Computed values

PBE predicts that monoclinic TaNb3P4 (tantalum niobium phosphide) in C2 has a V/N of 16.0 A^3/atom.
Experimentally, RbYS2 (R-3m) has a band gap of 4.04 eV (doped, band edge in photoluminescence excitation). revPBE gives rhombohedral RbYS2 (rubidium yttrium sulfide) in R-3m (-1% biaxial strain in the (0001) plane) a theoretical VBM–CBM gap of 2.30 eV.
r2SCAN+SOC predicts that TaNbN2 in P4/mmm (on the lattice of TaNbC2) has a near-Fermi-level density of states (DOS, window half-width ≈ 0.2 eV) of 0.480 states/eV per atom.
GFN1-xTB (tight binding) gives B8P7N in P3m1 a bulk modulus K of 177 GPa.
r²SCAN gives defect chalcopyrite HgGa2S4 an average electron effective mass of 0.21 m_e.
PET-OMAD-S (machine-learned potential) gives cubic AgAl3 intermetallic in Pm-3m a ΔHf of 0.03 eV atom⁻¹.
PBE predicts that ZrTi3O8 in C222 has a V/N of 12.4 A^3/atom.
PBEsol predicts that tetragonal MgCdTe2 (magnesium cadmium telluride) in P-4m2 has an a-axis lattice constant of 4.570 Å, a lattice parameter c of 6.429 Å, a ρ_calc of 4.846 g/cm3 and an average nearest-neighbor distance of 2.789 Å.
r²SCAN gives ScBr3 in Pm-3m (remark: doubtful) an average electron effective mass of 0.75 m_e.
Experiment gives unstrained C (graphite, P63/mmc) a = 2.456, c = 6.706 Å. Experiment gives unstrained C (hexagonal (graphite), P63/mmc) a density of 2.25 g/cm³. rev-vdW-DF2 gives graphite (C) in P63/mmc (-1.2% biaxial strain in the (0001) plane) an a-axis lattice constant of 2.435 Å, a lattice parameter c of 6.587 Å, a ρ_calc of 2.358 g/cm3, an average nearest-neighbor distance of 1.406 Å, a minimum first-shell distance around C of 1.406 Å and a longest C bond length in the first coordination shell of 1.406 Å.
Experiment gives Si (Fd-3m) a smallest direct gap of 3.4 eV (diamond, approximate). HSE06@PBE gives Si a theoretical minimum direct energy gap of 3.299 eV.
PBEsol predicts that NbTa2 in P-3m1 (on the lattice of NbMo2) has an average nearest-neighbor distance of 2.723 Å and an average of the 8 shortest interatomic distances from the Ta site of 2.754 Å.